## Y5AgTe4 [I4/m]
r2SCAN+rVV10 results
shear modulus: 34 GPa
Young's modulus: 86 GPa

## rhombohedral TiSn(BO3)2 [R-3]
r2SCAN meta-GGA results
formation energy: -2.5 eV/atom

## (001)-oriented monoclinic LuSbS3 surface [P2_1/m]
r2SCAN+D4 results
ionization potential: 5.9 eV

## orthorhombic Ba-Ag-Al compound BaAg3Al5 [Cmcm]
GGA-PBEsol results
formation energy: -0.2 eV/atom

## orthorhombic LiGaO2 (lithium gallate) [Pna2_1]
r2SCAN meta-GGA results
lattice thermal conductivity along a at 300 K by the Boltzmann equation in r2SCAN: 21.91 W/(m K)
lattice thermal conductivity along b at 300 K by the Boltzmann equation in r2SCAN: 20.14 W/(m K)
lattice thermal conductivity along c at 300 K by the Boltzmann equation in r2SCAN: 23.31 W/(m K)
free path beyond which half of the heat is carried at 300 K by the Boltzmann equation in r2SCAN: 125.1 nm
mean lattice thermal conductivity with one isotope of each element at 300 K by the Boltzmann equation in r2SCAN: 22.23 W/(m K)
share of the heat-carrying phonons' scattering that is by four-phonon collisions at 300 K by the Boltzmann equation in r2SCAN: 4.0 %
measured: thermal conductivity = 17 W/(m K) (single crystal, 295 K, 3-omega)

## Sr2Co(SeO3)3 [P-1]
r2SCAN+U results
bulk modulus: 47 GPa

## (103)-oriented orthorhombic ordered GdI0.5Cl2.5 surface [Amm2]
r2SCAN meta-GGA results
surface energy: 0.1 J/m2

## orthorhombic strontium aluminum oxide (Sr2Al6O11) [Pnnm]
r2SCAN0 results
static dielectric constant: 10

## monoclinic Cu2HgSnTe2Se2 [C2], temperature: 300
Boltzmann equation in the hybrid HSE06 results
remark: k-mesh untested
mean lattice thermal conductivity at 300 K by the Boltzmann equation in HSE06: 2.06 W/(m K)
lattice thermal conductivity in its worst direction at 300 K by the Boltzmann equation in HSE06: 1.63 W/(m K)
ratio of the best direction's lattice thermal conductivity to the worst's at 300 K by the Boltzmann equation in HSE06: 1.42

## tetragonal Fe-Ir compound Fe5Ir4 [I4/mmm]
r2SCAN+DMFT at 600 K with a fixed double counting, paramagnetic, with an assumed rate for phonons results
resistivity at 600 K by DMFT: 34 μΩ cm

## rhombohedral rubidium potassium selenide (Rb2K12Se7) [R-3]
HSE06 hybrid DFT results
calculated band gap: 2.9 eV

## triclinic CdSnGeAsP [P1]
r2SCAN meta-GGA results
magnetic moment: 0.0 μB/atom